formula & space group & case & method & remark & result & expt. \\
\hline
In$_6$TeSe$_2$S$_3$ & Cm & -1.2% axial strain in the [100] direction & PBE+D3(BJ) & - & longest distance from S to its first shell of neighbours 2.572 Å; mean transverse strain 0.352 % & - \\
hexagonal diamond Si & P63/mmc & - & GW (G0W0@PBE) & - & computed band gap 0.9 eV & band gap 1.2 eV (4-layer polytype, optical transmission) \\
Li5AgCl6 & C2/m & - & PBE & - & mean electron effective mass 0.56 m_e & - \\
ordered Ta$_{0.75}$Nb$_{0.25}$C & Pmmm & - & PBE & - & formation energy -0.7 eV/atom & - \\
Cs$_2$HgInBr$_6$ & P4/mmm & - & WC & doubtful & density of states within about 0.2 eV of the Fermi level 0.107 states/eV per atom & - \\
rock salt vanadium monohydride & - & - & LDA & - & density of states within about 0.2 eV of the Fermi level 0.771 states/eV per atom; mean Fermi velocity 3.214 10⁵ m/s & - \\
zinc blende aluminium nitride & - & - & AM05 & - & computed smallest direct gap 4.130 eV & AlN (F-43m): smallest direct gap 5.93 eV (film, spectroscopic ellipsometry) \\
BNT (NaBiTi$_2$O$_6$) & P4mm & - & PBE+U & doubtful & mean electron effective mass 1.32 m_e & - \\
W2Se3Te & Imm2 & - & PBE+D3(BJ) & doubtful & hole mass (harmonic mean over directions) 0.925 m_e & - \\
BiTaSe4 & C2/c & - & PET-MAD-S 1.6 (machine-learned potential) & doubtful: it relaxed to a cell whose proportions differ from the given one's by over 8% & bulk modulus 26 GPa & - \\
Pt$_2$IrNiSi$_4$ & Pm & - & PBE & - & mean distance from the Ir site to its 10 nearest neighbours 2.651 Å & - \\
CsLi3S2 & P-3m1 & - & PBE & without LO-TO splitting & highest zone-center phonon frequency 658 cm-1 & - \\
TaWS$_2$Se$_2$ & - & 2D form & PBEsol & doubtful & work function 5.6 eV & - \\
LuScAuGa & F-43m & - & PET-OMat-S (machine-learned potential) & - & longitudinal speed of sound in a polycrystal 3.541 km/s; transverse speed of sound in a polycrystal 1.699 km/s; elastic Debye temperature 206.7 K & - \\
YbZnS$_2$ & R$\bar{3}$m & 4 GPa & PBE & 4f levels left out & hole mass (harmonic mean over directions) 0.539 m_e & - \\
tin(IV) oxide (SnO$_2$) & Fd$\bar{3}$m & - & PBEsol & - & volume 29 Å³/atom & SnO2 (P42/mnm): volume 11.97 Å³/atom (diffraction) \\
Sr2PbSnO6 & Fm-3m & - & MACE-MPA-0 (machine-learned potential) & without LO-TO splitting & highest zone-center phonon frequency 746 cm-1 & - \\
ScTlS2 & P63/mmc & +1.2% biaxial strain in the (10-10) plane & PBE & - & computed band gap 0.9 eV & unstrained ScTlS2 (P63/mmc): band gap 1.51 eV (optical) \\
LiGa$_3$ & Pm$\bar{3}$m & - & PBEsol & - & Poisson's ratio (Hill average) 0.317; longitudinal speed of sound in a polycrystal 3.954 km/s; transverse speed of sound in a polycrystal 2.046 km/s; elastic Debye temperature 269.6 K & - \\
RuGe & Pm-3m & +2.4% uniaxial strain along [001], other dimensions held & PBE & - & uniaxial stress, positive in tension 8.242 GPa & - \\
Bi$_5$SbTe$_9$ & - & 2D form, isotropic in-plane strain of +0.5% & r2SCAN+rVV10 & - & computed smallest direct gap 1.329 eV & - \\
ordered MoS$_{1.5}$Se$_{0.5}$ & - & 2D form & HSEsol & doubtful & ionization energy 6.4 eV & - \\
CoPtNi & Imm2 & +2% biaxial strain parallel to (001) & LDA & - & density of states within about 0.2 eV of the Fermi level 1.070 states/eV per atom; mean Fermi velocity 2.960 10⁵ m/s; spin polarisation near the Fermi level -64.39 %; largest spin moment on one atom 1.821 μB & - \\
Sn$_2$Si$_7$C & P1 & -2.4% biaxial strain parallel to (001) & SevenNet-l3i5 (machine-learned potential) & doubtful: it relaxed to a cell whose proportions differ from the given one's by over 8% & volume 20 Å³/atom & - \\